Calculated properties

crystal; symmetry; functional; remark; Vickers hardness (empirical estimate) [GPa]; longitudinal speed of sound in a polycrystal [km/s]; transverse speed of sound in a polycrystal [km/s]; elastic Debye temperature [K]; experiment
zincblende gallium antimonide; -; PET-OMat-S (machine-learned potential); -; 4.515; 4.018; 2.376; 252.1; microindentation hardness = 469 kgf/mm², or 4.6 GPa (zinc blende, 20 g load, PMT-3 microhardness tester), longitudinal speed of sound = 4.26 km/s (298 K), transverse speed of sound = 2.52 km/s, Debye temperature = 266 K (zincblende, 300 K)
zinc-blende GaP; F-43m; PET-OMAD-S (machine-learned potential); -; 6.812; 5.773; 3.294; 400.8; Vickers hardness = 940 kgf/mm² (sphalerite, 50 g load, square pyramid), longitudinal speed of sound = 6.32 km/s (298 K), transverse speed of sound = 3.75 km/s, Debye temperature = 446 K (sphalerite)
silicon-III; -; RPBE; doubtful; 8.990; 8.022; 4.905; 605.9; "Debye temperature = 517 K (polycrystal, calorimetric, low-temperature heat capacity); Si (Fd-3m): microindentation hardness = 11.27 GPa, longitudinal speed of sound = 8490 m/s (typical value), transverse speed of sound = 5.5 km/s"
diamond-cubic Ge; Fd-3m; MACE-MPA-0 (machine-learned potential); -; 6.477; 5.042; 2.884; 333.6; microindentation hardness = 800 kgf/mm² (single crystal), longitudinal speed of sound = 5400 m/s, or 5.4 km/s (low frequency), transverse speed of sound = 3.26 km/s, Debye temperature = 366 K (calorimetric, low-temperature limit)